r²SCAN run on B2Ir8Lu5Os3 in Amm2, #38 finished: total magnetic moment per atom = 0.00 μB/atom
r²SCAN run on Cs2KCeCl6 in Fm-3m finished: total magnetic moment per atom = 0.10 μB/atom
r²SCAN run on Cr2WO6 in P-31m finished: cell volume per atom = 9.9 Å3/atom; vs experiment: Cr2WO6 (P42/mnm): volume = 10.28 Å³/atom (diffraction)
r²SCAN run on CsF4Rh in I4/mcm, #140 finished: total magnetic moment per atom = 0.00 μB/atom
r²SCAN run on CuGaS2 in P-42c, #112 finished: enthalpy of formation = -0.71 eV/atom
r2SCAN+U run on KBiFe2O5 in P3 finished: cell volume per atom = 15.5 Å3/atom
r²SCAN run on HNSi in P213, #198 finished: D_calc = 2.58 g/cm3, cohesive energy per atom = 4.57 eV/atom
r²SCAN run on CSiV3 in Cmcm, #63 finished: D_calc = 5.59 g/cm3, decomposition energy (negative if stable) = 26 meV per atom, cohesive energy per atom = 5.89 eV/atom, electronic density of states at the Fermi level N(EF) = 0.58 per eV per atom
PBEsol+DMFT at 600 K, paramagnetic run on CuO6P2 in C2/c, #15, double counting: following, kelvin: 600 finished: DMFT long-time local moment along one axis in the paramagnetic state, maximum over sites = 0.9 μB, largest DMFT instantaneous on-site magnetic moment (z component) = 0.95 μB
r2SCAN+rVV10 run on BiCuP2Se6 in R-3, #148 (remark: the crystal is unstable) finished: reaction energy for release of solid selenium = 0.00 eV per Se atom
r²SCAN run on AlF4H in P21/c, #14 finished: enthalpy of formation = -3.11 eV/atom
r2SCAN+rVV10 run on Cs5Te3 in I4/m finished: total magnetic moment per atom = 0.00 μB/atom
r²SCAN run on CsCuF4 in P4/nmm, #129 finished: D_calc = 4.82 g/cm3, cohesive energy per atom = 3.51 eV/atom
vdW-DF3-opt2 run on LiLaO in P4/nmm finished: cell volume per atom = 17.3 Å3/atom
r²SCAN run on monoclinic AsSi in C2/m, #12 finished: bulk modulus B0 = 24 GPa
r²SCAN run on CrFeS2 in P-3m1, #164 finished: highest magnetic moment on any atom = 3.18 μB, magnetisation μ0M = 0.00 T, modulus of the electron spin polarization P(EF) = 100 %, energy of the lowest non-ferromagnetic order relative to the ferromagnetic state = -184 meV per magnetic atom